{"formula": "MgCdZn2S4", "sg": "R3m", "case": "(11-20) surface, 9.8 Å film", "xc": "PET-OMAD-S (machine-learned potential)", "surface energy σ [J/m²]": 0.44}
{"formula": "Cu4InGaAl2O8", "sg": "P2/m", "xc": "r²SCAN", "remark": "doubtful: it includes the strain energy of another functional's geometry", "E_form [eV/atom]": -1.83}
{"formula": "cotunnite-type PbF2", "case": "(001)-oriented surface, 7.6-Å-thick slab", "xc": "MACE-MPA-0 (machine-learned potential)", "surface energy σ [J/m²]": 0.19}
{"formula": "orthorhombic GeS", "xc": "vdW-DF-C09", "harmonic mean of the directional hole effective masses [m0]": 0.366, "lab value": "hole mass 2.44 m_e (orthorhombic layered, along c, 77 K, ARPES)"}
{"formula": "beta-Sn3N4", "sg": "P6_3/m", "case": "substitutional Ga impurity at the Sn site (Ga_Sn), substitution level 1/12", "xc": "PBE+D3", "remark": "doubtful: it includes the strain energy of another functional's geometry", "energy of substitution [eV]": -0.15}
{"formula": "CaMnO3", "sg": "Pnma", "case": "(100) surface, 5.4 Å film", "xc": "r²SCAN", "remark": "not the ground state", "net magnetic moment μ [μB per atom]": 0.60}
{"formula": "Ag2In5", "sg": "C2/m", "case": "(100)-oriented surface, 10.0-Å-thick slab", "xc": "GGA-PBEsol", "remark": "doubtful: the cells may differ in a second way, such as a distortion that only some of them made, so their differences needn't come from the stated change", "average distance from each atom to its closest neighbor [Å]": 2.838, "slab thickness between the outermost nuclei [Å]": 8.991, "minimum atomic pair distance r_min [Å]": 2.759}
{"formula": "In2AlGaO6", "sg": "R3", "xc": "GGA-PBEsol", "me* [m0]": 0.22}
{"formula": "MgPbS2", "sg": "Pmmn", "case": "(010)-oriented surface, 17.1-Å-thick slab", "xc": "r2SCAN+rVV10", "calculated E_gap [eV]": 1.75}
{"formula": "Mn3PtNi2Sb3", "sg": "P3m1", "case": "neutral Mn vacancy (next to 4 Ni), 36-atom cell", "xc": "GGA-PBEsol", "mean radial displacement of the defect's first coordination shell (positive outward) [Å]": 0.075, "maximum host-atom displacement Δr_max [Å]": 0.077}
{"formula": "Sn3Se2S4", "sg": "P-1", "xc": "LDA", "harmonic mean of the directional hole effective masses [m0]": 0.678}
{"formula": "D024 HfPt3", "xc": "r2SCAN+rVV10", "density of states N(E) averaged over approximately EF ± 0.4 eV [states/eV per atom]": 0.185}
{"formula": "FeCoNi", "sg": "I4mm", "xc": "GGA-PBEsol", "elastic stiffness constant C12 [GPa]": 116.2, "elastic stiffness constant C13 [GPa]": 164.1, "elastic stiffness constant C33 [GPa]": 296.0, "elastic stiffness constant C44 [GPa]": 121.4, "largest local magnetic moment (spin contribution) [Bohr magnetons]": 2.494, "Poisson's ratio (Voigt–Reuss–Hill average)": 0.331, "lab value": "FeCoNi (alloy, Fm-3m): Poisson's ratio 0.34 (isotropic average from single-crystal sound velocities)"}
{"formula": "AlN", "sg": "F-43m", "case": "(110)-oriented surface, 4.6-Å-thick slab", "xc": "r²SCAN", "ionization energy [eV]": 5.31, "lab value": "AlN (P63mc): ionisation energy 9.5 eV (air-exposed epitaxial film, unchanged after sputter and anneal, synchrotron ARUPS)"}
{"formula": "HgZn3Se2Te2", "sg": "Pmm2", "case": "neutral missing Te atom (V_Te) (next to 2 Hg and 2 Zn), relative to the pure elements, supercell of 32 atoms", "xc": "PBE+D3", "remark": "doubtful: it includes the strain energy of another functional's geometry", "defect formation enthalpy ΔHf [eV]": 1.31}
{"formula": "MnCo2Ge", "sg": "Fm-3m", "case": "(110)-oriented surface, 8.0-Å-thick slab", "xc": "GGA-PBEsol", "surface energy σ [J/m²]": 2.20}